Simulation summary

formula, space group, case, functional, remark, result, experiment
LaCu₂Si₂, I4/mmm, -, PBE, -, mass per unit volume 6.204 g cm⁻³; average nearest-neighbor distance ⟨dNN⟩ 2.586 Å; lattice parameter a 4.163 Å; cell parameter along the c axis 9.950 Å; average distance from the Cu site to its 4 nearest neighbors 2.439 Å, "a = 4.152, c = 9.932 Å (ThCr2Si2 type, powder, 300 K, X-ray diffraction)"
LuYN₂, P4/mmm, -, PBEsol, -, mass per unit volume 8.882 g cm⁻³; average nearest-neighbor distance ⟨dNN⟩ 2.389 Å; lattice parameter a 3.379 Å; cell parameter along the c axis 4.779 Å; average distance from the Lu site to its 6 nearest neighbors 2.389 Å, -
Sn₃Pb₃Si₂, P3m1, -, PBE, -, mass per unit volume 6.235 g cm⁻³; average nearest-neighbor distance ⟨dNN⟩ 2.759 Å; lattice parameter a 4.578 Å; cell parameter along the c axis 15.17 Å; average distance from the Pb site to its 4 nearest neighbors 2.846 Å, -
CsVO₂, P4/mmm, -, PBEsol, not the ground state, mass per unit volume 5.419 g cm⁻³; average nearest-neighbor distance ⟨dNN⟩ 2.470 Å; lattice parameter a 3.493 Å; cell parameter along the c axis 5.419 Å; average distance from the Cs site to its 6 nearest neighbors 2.550 Å, -
HfTiVN₃, P-3m1, P-3m1 order with 0% unlike pairs, r2SCAN, -, mass per unit volume 8.893 g cm⁻³; average nearest-neighbor distance ⟨dNN⟩ 2.133 Å; lattice parameter a 3.059 Å; cell parameter along the c axis 14.72 Å, -
WS3, P4/ncc, -, PBEsol, -, mass per unit volume 4.850 g cm⁻³; average nearest-neighbor distance ⟨dNN⟩ 2.195 Å; lattice parameter a 5.792 Å; cell parameter along the c axis 11.43 Å; minimum W–neighbor distance d_min 2.113 Å, -
CuAuClI, Pmm2, -, PBE+D3(BJ), -, mass per unit volume 7.441 g cm⁻³; average nearest-neighbor distance ⟨dNN⟩ 2.663 Å; lattice parameter a 3.941 Å; unit-cell parameter b 3.978 Å; cell parameter along the c axis 6.020 Å; average distance from the Cu site to its 8 nearest neighbors 2.751 Å, -
PbCrO4, Pnma, -, PBEsol, -, mass per unit volume 5.928 g cm⁻³; average nearest-neighbor distance ⟨dNN⟩ 1.778 Å; lattice parameter a 9.730 Å; unit-cell parameter b 7.383 Å; cell parameter along the c axis 5.041 Å; average distance from the Pb site to its 6 nearest neighbors 2.553 Å, "density = 6.21 g/cm³ (orthorhombic), a = 8.67, b = 5.59, c = 7.13 Å (diffraction, on the paper's own axes)"
alpha-Sn, Fd-3m, -, PBE, -, mass per unit volume 5.357 g cm⁻³; average nearest-neighbor distance ⟨dNN⟩ 2.881 Å; lattice parameter a 6.652 Å; average distance from the Sn site to its 4 nearest neighbors 2.881 Å, "density = 5.75 g/cm³ (grey, diamond, 298 K), a = 6.489 Å (α)"
fcc Pd, -, -, PBEsol, -, mass per unit volume 12.10 g cm⁻³; average nearest-neighbor distance ⟨dNN⟩ 2.743 Å; lattice parameter a 3.880 Å; average distance from the Pd site to its 12 nearest neighbors 2.743 Å, "density = 12 g/cm³ (cubic, 293 K), a = 3.89 Å (fcc)"
ordered GaTe₀.₅Se₀.₂₅S₀.₂₅, P3m1, -, PBE+D3(BJ), doubtful, mass per unit volume 5.039 g cm⁻³, -
Mg4SSeTe2, P3m1, -, PBEsol, -, mass per unit volume 3.373 g cm⁻³; average nearest-neighbor distance ⟨dNN⟩ 2.598 Å; lattice parameter a 4.338 Å; cell parameter along the c axis 14.00 Å; average distance from the Mg site to its 4 nearest neighbors 2.653 Å, -
Sc₂Bi₂Te₃, R-3m, -, PBE+D3(BJ), -, mass per unit volume 7.062 g cm⁻³; average nearest-neighbor distance ⟨dNN⟩ 2.922 Å; lattice parameter a 4.109 Å; cell parameter along the c axis 42.97 Å; average distance from the Sc site to its 6 nearest neighbors 2.919 Å, -
Pb₂SiC, Cm, -, r2SCAN, -, mass per unit volume 8.553 g cm⁻³; average nearest-neighbor distance ⟨dNN⟩ 2.234 Å; lattice parameter a 18.61 Å; unit-cell parameter b 3.300 Å; cell parameter along the c axis 5.871 Å; cell angle beta (conventional cell) 101.8 degrees, -
MnWO₄, Cmmm, spins alternating (010) planes, PBEsol, -, mass per unit volume 8.053 g cm⁻³; average nearest-neighbor distance ⟨dNN⟩ 1.928 Å, "MnWO4 (huebnerite, P2/c): density = 7 g/cm³"
Au3AsS3, R3m, -, r2SCAN, -, mass per unit volume 8.213 g cm⁻³; average nearest-neighbor distance ⟨dNN⟩ 2.280 Å; lattice parameter a 10.22 Å; cell parameter along the c axis 5.109 Å; average distance from the Au site to its 3 nearest neighbors 2.617 Å, -
NbW3Se8, P-6m2, -, rev-vdW-DF2, -, mass per unit volume 8.431 g cm⁻³; average nearest-neighbor distance ⟨dNN⟩ 2.559 Å; lattice parameter a 3.338 Å; cell parameter along the c axis 26.05 Å; average distance from the Se site to its 3 nearest neighbors 2.559 Å, -
Hf3Si3N8, P-6, -, PBE, -, mass per unit volume 6.279 g cm⁻³; average nearest-neighbor distance ⟨dNN⟩ 1.843 Å; cell parameter along the c axis 3.176 Å, -
LaAlO3, P3m1, -, PBE, -, mass per unit volume 5.124 g cm⁻³; average nearest-neighbor distance ⟨dNN⟩ 2.045 Å; lattice parameter a 3.546 Å; cell parameter along the c axis 6.367 Å; average distance from the Al site to its 4 nearest neighbors 1.985 Å, "LaAlO3 (perovskite, R-3c): density = 6.532 g/cm³ (from unit-cell volume)"
Ca₂NdIn, Fm-3m, -, PBE, -, mass per unit volume 4.316 g cm⁻³; average nearest-neighbor distance ⟨dNN⟩ 3.487 Å; lattice parameter a 8.052 Å; average distance from the Ca site to its 8 nearest neighbors 3.487 Å, -
HfGe₂SiO₈, Pmmm, -, PBE, -, mass per unit volume 6.486 g cm⁻³; average nearest-neighbor distance ⟨dNN⟩ 1.894 Å; lattice parameter a 2.935 Å; unit-cell parameter b 6.468 Å; cell parameter along the c axis 6.471 Å; average distance from the Hf site to its 6 nearest neighbors 2.025 Å, -
cubic PbMoO₃, -, -, PBEsol, -, mass per unit volume 9.318 g cm⁻³; average nearest-neighbor distance ⟨dNN⟩ 2.150 Å; lattice parameter a 3.970 Å; average distance from the Pb site to its 12 nearest neighbors 2.807 Å, a = 3.999 Å (neutron powder diffraction at room temperature)
Sn2Re2SeTe7, P3m1, -, rVV10, -, mass per unit volume 7.562 g cm⁻³; average nearest-neighbor distance ⟨dNN⟩ 2.899 Å; lattice parameter a 3.740 Å; cell parameter along the c axis 28.67 Å; average distance from the Sn site to its 6 nearest neighbors 3.108 Å, -
cubic GaN, -, -, PBE, -, mass per unit volume 5.910 g cm⁻³; average nearest-neighbor distance ⟨dNN⟩ 1.970 Å; lattice parameter a 4.549 Å; minimum Ga–neighbor distance d_min 1.970 Å, "density = 6.095 g/cm³ (zincblende), a = 4.5 Å (zincblende, 298 K)"